With PBE, we obtain for the (0001) surface of quartz (silicon(IV) oxide) (space group P3_221) (9.1-Å-thick slab) an electron affinity of 4.51 eV. In the lab, SiO2 (amorphous) shows an electron affinity of 0.9 eV (300 K, approximate).
With optB88-vdW, we obtain for the (11-20) surface of Ge2 Si1 Sn1 (space group R3m) (4.1 Å layer with hydrogen surface passivation) an electron affinity of 2.88 eV.
Calculations on the (100) surface of Co1 Nb1 O4 (space group C2/m) (5.8-Å-thick slab) with BLYP yield an electron affinity of 6.48 eV.
Calculations on the (11-20) surface of Cd1 Te2 Zn1 (space group P3m1) (4.5-Å-thick slab) with HSE06@PBE yield an electron affinity of 3.00 eV.
With HSE06@PBE, we obtain for a 2D sheet of β-indium(II) selenide (space group P6_3/mmc) (2 ML) an electron affinity of 4.35 eV. When InSe (layered, R3m) is measured, the electron affinity is 4.45 eV (few layers).
With r2SCAN+D4, we obtain for the (110) surface of B1 rubidium bromide (7.4-Å-thick slab) an electron affinity of 1.27 eV.
With LDA, we obtain for a 2D sheet of Bi1 Sb1 Sn1 Te4 (space group R3m) (2 ML) (remark: doubtful) an electron affinity of 4.64 eV.
Calculations on the (110) surface of zinc blende SiGe (5.9 Å layer with hydrogen surface passivation) with PBEsol yield an electron affinity of 3.25 eV.
Calculations on the (010) surface of InGaAlAs3 (space group Cm) (8.2 Å film) with revPBE yield an electron affinity of 3.73 eV.
With PBE+D3(BJ), we obtain for the (010) surface of Al3 B1 P4 (space group Cm) (3.7-Å-thick slab) an electron affinity of 3.85 eV.
Calculations on a 2D sheet of Hf1 Pt1 S4 with r2SCAN yield an electron affinity of 5.17 eV.
With r2SCAN+D3(BJ)-ATM, we obtain for a 2D sheet of Hf2 Se6 Zr1 (space group P-31m) (3 ML) an electron affinity of 5.08 eV.
With PBEsol, we obtain for W-site Ta in a sheet of Cl2 Cu2 P2 W1 (sublattice concentration 1/4) (remark: doubtful) an electron affinity of 4.20 eV.
With PBE, we obtain for the (110) surface of chalcopyrite copper aluminium disulphide (space group I-42d) (5.7-Å-thick slab) an electron affinity of 4.57 eV.
With PBEsol, we obtain for the (010) surface of Ge1 N4 Si2 (space group P2_1/m) (4.4-Å-thick slab) an electron affinity of 5.31 eV.
Calculations on the (0001) surface of Y2O3 (yttrium(III) oxide) (space group R-3c) (5.0-Å-thick slab) with PBE0@PBE yield an electron affinity of 0.76 eV. Experiment gives Y2O3 (Ia-3) an electron affinity of 1.84 eV.
Calculations on the (110) surface of Ta2O5 (space group Cmmm) (7.4 Å film) with optB88-vdW yield an electron affinity of 3.96 eV. Measurements on Ta2O5 (phase not stated) find an electron affinity of 3.2 eV.
Calculations on the (010) surface of In2AlPSb2 (space group Cm) (4.4 Å film) with PBEsol yield an electron affinity of 3.69 eV.
Calculations on the (11-20) surface of 2H-copper indium oxide (space group P6_3/mmc) (8.4-Å-thick slab) with r2SCAN+rVV10 yield an electron affinity of 4.05 eV.
With HSE06, we obtain for the (11-20) surface of Pb2 Se1 Te1 (space group R-3m) (4.4-Å-thick slab) an electron affinity of 3.21 eV.
With HSE06@PBE, we obtain for the (0001) surface of beta-trisilicon tetranitride (space group P6_3/m) (5.9-Å-thick slab) an electron affinity of 3.41 eV. When Si3N4 (amorphous) is measured, the electron affinity is 2.1 eV.
With optB86b-vdW, we obtain for a sheet of Bi2Sb2SeTe5 (space group Cm) (1 layer) (remark: doubtful) an electron affinity of 4.52 eV.
Calculations on the (010) surface of Ge2 N2 O1 (space group Cc) (5.4-Å-thick slab) with PBE yield an electron affinity of 4.45 eV.
Calculations on the (11-20) surface of 2H-gallium monoarsenide (10.1-Å-thick slab) with RPBE yield an electron affinity of 3.85 eV. When GaAs (cubic, F-43m) is measured, the electron affinity is 4.07 eV.
Calculations on the (100) surface of As3 B1 In2 (space group Imm2) (9.8-Å-thick slab) with r2SCAN yield an electron affinity of 4.05 eV.
With HSE06@PBE, we obtain for the (100) surface of orthorhombic zinc silicon nitride (5.2-Å-thick slab) an electron affinity of 2.90 eV.
With r2SCAN, we obtain for the (110) surface of C1 Ge1 Si2 (space group I-42d) (8.8-Å-thick slab) an electron affinity of 4.80 eV.
With optB88-vdW, we obtain for a 2D sheet of AlCl3 (aluminum trichloride) (space group C2/m) (1 monolayer) an electron affinity of 2.69 eV.
Calculations on Ge-site Pb in a sheet of GeSe (germanium(II) selenide) (sublattice concentration 1/16) with PBEsol (remark: doubtful) yield an electron affinity of 3.34 eV.
Calculations on a 2D sheet of Ga2 Se1 Te1 (space group Cm) (2 ML) with PBE+D3(BJ) (remark: doubtful) yield an electron affinity of 4.07 eV.
Calculations on a 2D sheet of Al1 In1 S3 (space group Cm) (3 ML) with PBEsol+D3(BJ) (remark: doubtful) yield an electron affinity of 5.50 eV.
With LDA, we obtain for the (11-20) surface of As1 In2 P1 (space group R3m) (8.6-Å-thick slab) an electron affinity of 4.23 eV.